| Formula | Symmetry | Case | Method | Volume per atom [Å^3/atom] | experiment |
|---|---|---|---|---|---|
| Cs2CaI4 | I4/mmm, tetragonal | - | PET-MAD-S 1.6 (machine-learned potential) | 51.8 | - |
| Pb2Sn2HgS5 | Cm, monoclinic | +0.75% (010) biaxial strain | PBEsol | 24.8 | - |
| Sn2Bi2Te5 | P-3m1 | - | r2SCAN+rVV10 | 33.6 | - |
| rock-salt HfN | Fm-3m | - | TM | 11.4 | volume = 11.53 Å³/atom (diffraction) |